Calculated properties

ZrRhPtAu in Pmmm | PET-MAD-S 1.6 (machine-learned potential) | shear modulus (Hill average): 78.28 GPa | Young's modulus (Hill average): 205.6 GPa | Poisson's ratio (Hill average): 0.313 | longitudinal speed of sound in a polycrystal: 4.411 km/s | transverse speed of sound in a polycrystal: 2.300 km/s | elastic Debye temperature: 301.3 K
CdSc<sub>4</sub>C<sub>2</sub>S in P-6m2 | PET-OMat-S (machine-learned potential) | shear modulus (Hill average): 44.56 GPa | Young's modulus (Hill average): 112.3 GPa | elastic constant C11: 182.1 GPa | elastic constant C12: 48.98 GPa | elastic constant C13: 30.30 GPa | elastic constant C33: 131.8 GPa
ordered Ta<sub>0.5</sub>Nb<sub>0.5</sub>F<sub>4</sub> in Cmmm | LDA | shear modulus (Hill average): 45.56 GPa | Young's modulus (Hill average): 113.6 GPa | highest zone-centre vibration of the computed cell: 644.5 cm⁻¹ | energy of mixing from NbF4 and TaF4 in the I4/mmm structure: -14.58 meV/atom | Poisson's ratio (Hill average): 0.246
Ti4Ru4C3N in I4mm | MACE-MPA-0 (machine-learned potential) | shear modulus (Hill average): 138.2 GPa | Young's modulus (Hill average): 350.8 GPa | elastic constant C11: 504.6 GPa | elastic constant C12: 111.0 GPa | elastic constant C13: 160.8 GPa | elastic constant C33: 403.6 GPa
YVO4 in I41/amd | PBEsol | shear modulus (Hill average): 50.70 GPa | Young's modulus (Hill average): 135.5 GPa | elastic constant C11: 248.0 GPa | elastic constant C12: 50.60 GPa | elastic constant C13: 87.16 GPa | elastic constant C33: 316.0 GPa; vs experimental value: Young's modulus 133 GPa, C11 244.5 GPa (zircon, 300 K, ultrasonic), C12 48.9 GPa, C13 81.2 GPa, C33 313.7 GPa (zircon, 300 K, ultrasonic)
C11b FeAl<sub>2</sub> | PBEsol | shear modulus (Hill average): 116.2 GPa | Young's modulus (Hill average): 279.5 GPa | elastic constant C11: 279.8 GPa | elastic constant C12: 96.41 GPa | elastic constant C13: 111.2 GPa | elastic constant C33: 218.3 GPa
Ba<sub>2</sub>VO<sub>4</sub> in I4/mmm | PET-OMat-S (machine-learned potential) | shear modulus (Hill average): 45.96 GPa | Young's modulus (Hill average): 117.6 GPa | elastic constant C11: 159.9 GPa | elastic constant C12: 57.46 GPa | elastic constant C13: 55.13 GPa | elastic constant C33: 146.8 GPa
half-Heusler YNiBi | PET-OMAD-S (machine-learned potential) | shear modulus (Hill average): 53.31 GPa | Young's modulus (Hill average): 132.9 GPa | elastic constant C11: 178.8 GPa | elastic constant C12: 41.69 GPa | elastic constant C44: 45.03 GPa | Poisson's ratio (Hill average): 0.246